Calculated properties

Crystal	Symmetry	Method	Remark	Result	experiment
chalcopyrite Sb2SiZn	-	r²SCAN	-	incompressibility 57 GPa	-
NdScO3 (neodymium scandate)	Pnma	DD-RSH-CAM	4f levels left out	computed energy band gap 7.46 eV	NdScO3 (Pnma): band gap 5.52 eV (film, ellipsometry)